crystal  space group  system  method  remark  result  expt.
tetragonal ordered Hf$_{0.5}$Zr$_{0.5}$GeO$_4$  I-4m2  -  SCAN  -  volume 12 Å³ per atom  -
In4Ga2P3Sb3  P3m1  Ti substituting for Ga (next to 4 P), 25% Ti  PBEsol  -  lattice constant a 4.303 Å; lattice constant c 20.93 Å; mean distance from the doped site to its 4 nearest neighbours 2.458 Å; change in volume per atom -0.131 %  -
monoclinic ordered Zn$_{1.5}$Cd$_{0.5}$SnO$_4$  Pm  Va$_{\mathrm{Zn}}^{0}$ defect (site 1 of 3), 28-site supercell, all Δμ = 0 relative to the elemental phases  SevenNet-0 (machine-learned potential)  -  formation energy 4.0 eV  -
WAl5  P6322  neutral W vacancy, 36-atom cell, Al-rich  PBE  -  formation energy 1.7 eV  -
Si5CGe4  R3m  -  PET-OMAD-S (machine-learned potential)  -  shear modulus (Hill average) 48.66 GPa; Young's modulus (Hill average) 123.2 GPa; elastic constant C11 148.6 GPa; elastic constant C12 54.45 GPa; elastic constant C13 47.78 GPa; elastic constant C33 195.8 GPa  -
tetragonal Fe2 La1 P2  I4/mmm  (101) surface, 3.6 Å thick film  PBEsol  doubtful  theoretical band gap 0.0 eV  bulk Fe2 La1 P2 (I4/mmm): band gap = 0 eV (a metal, no gap)
hexagonal C1 Hf1 N1 Nb1  P-6m2  Va$_{\mathrm{N}}^{0}$ defect, cell size N$_{atoms}$ = 32  PBE  -  density of states within about 0.4 eV of the Fermi level 0.258 states/eV per atom  -
CsK2RbN2O16Br2  C222  -  PBE  -  density 2.840 g/cm³; mean distance to the nearest neighbour 1.761 Å; lattice constant a 7.780 Å; lattice constant b 14.08 Å; lattice constant c 7.907 Å; mean distance from Cs to its 12 nearest neighbours 3.258 Å  -